[HSE06] AlCuSi2P4 (I-4): volume per atom = 18.5 Å3/atom
[r2SCAN+rVV10] P2O3S2 (P321): volume per atom = 19.7 Å3/atom; vs experiment: P2O3S2 (I-4c2): volume = 19.88 Å³/atom (diffraction)